Compound; Symmetry; Case; observed; Theory; V/N [Å³/atom]
NdAu2Sn2; I4/mmm, No. 139; -; -; rSCAN; 24.5
ordered CoGe0.25Si0.75; R3, No. 146; +1% strain applied along the [11-20] axis; -; GFN1-xTB (tight binding); 11.6
PbZrO3; P4mm, No. 99; -; PbZrO3 (Pbam): volume = 14.25 Å³/atom (300 K, diffraction); DFT (r2SCAN); 14.6
HoCoPdSn3; Pbcm, No. 57; -; -; DFT (PBE); 21.0